Computed values

* D03 Fe$_3$Ga: HSE (remark: doubtful; without LO-TO splitting) highest phonon wavenumber at q = 0 (without LO–TO splitting) 254 cm-1
* CaCu (Cmcm): HSE (remark: without LO-TO splitting) highest phonon wavenumber at q = 0 (without LO–TO splitting) 190 cm-1
* BaSrGe (F-43m): PET-OMat-S (machine-learned potential) (remark: without LO-TO splitting) highest phonon wavenumber at q = 0 (without LO–TO splitting) 106 cm-1
* Ca$_2$Mg$_2$Au$_4$AlGa (C222), biaxial ε$_∥$ = -4.5%, (010) plane: r²SCAN (remark: without LO-TO splitting) highest phonon wavenumber at q = 0 (without LO–TO splitting) 359 cm-1
* Sr$_2$BiF$_2$ (I4/mmm): HSE (remark: without LO-TO splitting) highest phonon wavenumber at q = 0 (without LO–TO splitting) 298 cm-1
* PbTiO$_3$ (lead(II) titanate) (P2$_1$/m): r²SCAN (remark: without LO-TO splitting) highest phonon wavenumber at q = 0 (without LO–TO splitting) 803 cm-1 [measured: PbTiO3 (tetragonal perovskite, P4mm): highest zone-centre phonon 626.8 cm⁻¹ (ceramic, 300 K, unpolarised Raman)]
* Cu$_2$CaSiS$_3$Se (Cm): r²SCAN (remark: without LO-TO splitting) highest phonon wavenumber at q = 0 (without LO–TO splitting) 514 cm-1
* CdYAsSe (R3m): PET-OMat-S (machine-learned potential) (remark: without LO-TO splitting) highest phonon wavenumber at q = 0 (without LO–TO splitting) 209 cm-1
* Al$_4$AsTe$_3$ (I4/mmm): HSE (remark: without LO-TO splitting) highest phonon wavenumber at q = 0 (without LO–TO splitting) 226 cm-1
* Mg$_3$Zn$_4$Se$_7$ (R3): GGA-PBEsol (remark: without LO-TO splitting) highest phonon wavenumber at q = 0 (without LO–TO splitting) 293 cm-1
* Sc4AsSe3 (Cmmm), +3% biaxial strain in the (001) plane, other dimensions held: GGA-PBEsol (remark: without LO-TO splitting) highest phonon wavenumber at q = 0 (without LO–TO splitting) 249 cm-1
* Ag$_2$Cu$_2$TiSe$_4$ (I-42m): PBE0 (remark: without LO-TO splitting) highest phonon wavenumber at q = 0 (without LO–TO splitting) 331 cm-1
* SrPdCd (P-6m2): SevenNet-l3i5 (machine-learned potential) (remark: without LO-TO splitting) highest phonon wavenumber at q = 0 (without LO–TO splitting) 130 cm-1
* MgCd$_4$S$_5$ (I-4m2): GGA-PBEsol (remark: without LO-TO splitting) highest phonon wavenumber at q = 0 (without LO–TO splitting) 357 cm-1
* Ni$_5$InTe (P4/mmm): HSE (remark: without LO-TO splitting) highest phonon wavenumber at q = 0 (without LO–TO splitting) 251 cm-1
* HfZrMoAu (F-43m): PET-OMat-S (machine-learned potential) (remark: without LO-TO splitting) highest phonon wavenumber at q = 0 (without LO–TO splitting) 180 cm-1
* Ga$_5$AlSb$_6$ (C222): r²SCAN (remark: without LO-TO splitting) highest phonon wavenumber at q = 0 (without LO–TO splitting) 316 cm-1
* Sc3Zn2Ga (P-3m1), +1.6% biaxial strain in the (0001) plane, other dimensions held: r²SCAN (remark: without LO-TO splitting) highest phonon wavenumber at q = 0 (without LO–TO splitting) 233 cm-1
* Mg$_2$RuGa$_3$ (R-3m), biaxial ε$_∥$ = -2%, (0001) plane: GGA-PBEsol (remark: without LO-TO splitting) highest phonon wavenumber at q = 0 (without LO–TO splitting) 333 cm-1
* TaW$_2$Mo (C2/m): HSE (remark: without LO-TO splitting) highest phonon wavenumber at q = 0 (without LO–TO splitting) 252 cm-1
* YLu$_3$Zr$_2$P$_6$ (Amm2), biaxial ε$_∥$ = +1.5%, (010) plane: GGA-PBEsol (remark: without LO-TO splitting) highest phonon wavenumber at q = 0 (without LO–TO splitting) 356 cm-1
* AuInTe4 (C2/m), -3% biaxial strain in the (001) plane: r²SCAN (remark: without LO-TO splitting) highest phonon wavenumber at q = 0 (without LO–TO splitting) 171 cm-1
* HfZr$_4$Ga (P4/mmm): PET-MAD-S 1.6 (machine-learned potential) (remark: without LO-TO splitting) highest phonon wavenumber at q = 0 (without LO–TO splitting) 188 cm-1
* ReO3-type titanous fluoride: SevenNet-l3i5 (machine-learned potential) (remark: without LO-TO splitting) highest phonon wavenumber at q = 0 (without LO–TO splitting) 397 cm-1